PbSi7C2Ge6 [Imm2] | DFT-PBEsol (remark: without LO-TO splitting) | top optical phonon: 624 cm-1
ordered Sc2Se1.5S0.5Te [C2], +2% biaxial strain parallel to (010), zero out-of-plane strain | DFT-PBEsol (remark: without LO-TO splitting) | top optical phonon: 282 cm-1
KLi2F3 [Immm] | AM05 (remark: without LO-TO splitting) | top optical phonon: 477 cm-1
ordered In0.5Ga0.5P0.5Sb0.5 [R3m], +1.2% strain applied along the [0001] axis | DFT-PBEsol (remark: without LO-TO splitting) | top optical phonon: 314 cm-1
ordered Mg0.2Cd0.8S [R3m], ε_biax = -1.2% in the (11-20) plane | DFT-PBEsol (remark: without LO-TO splitting) | top optical phonon: 370 cm-1
ordered PbS0.8Se0.2 [R3m], cell parameters taken from Hg5S4Se | DFT-PBEsol (remark: without LO-TO splitting) | top optical phonon: 297 cm-1
3R-NbS2 [R3m], sheared by +2.25% between the [11-20] and [1-100] axes | rVV10 (remark: without LO-TO splitting) | top optical phonon: 370 cm-1; vs experimental value: unstrained NbS2 (3-layer polytype, R3m): highest zone-centre phonon 450 cm⁻¹ (Raman spectroscopy)
WC-type MoP, ε_biax = -1.5% in the (11-20) plane | DFT (LDA) (remark: without LO-TO splitting) | top optical phonon: 436 cm-1; vs experimental value: unstrained MoP (P-6m2): highest zone-centre phonon 409 cm⁻¹ (single crystal, Raman at room temperature)
Ag2In [Cmcm], +1.5% biaxial strain parallel to (001), zero out-of-plane strain | SevenNet-0 (machine-learned potential) (remark: without LO-TO splitting) | top optical phonon: 123 cm-1
Hf2TaV3N6 [R32] | DFT-PBEsol (remark: without LO-TO splitting) | top optical phonon: 680 cm-1
KSbS2 [P-3m1] | DFT-HSE06 (remark: without LO-TO splitting) | top optical phonon: 259 cm-1
ordered Sc0.5Al0.5N [C2/m] | DFT-PBEsol (remark: without LO-TO splitting) | top optical phonon: 711 cm-1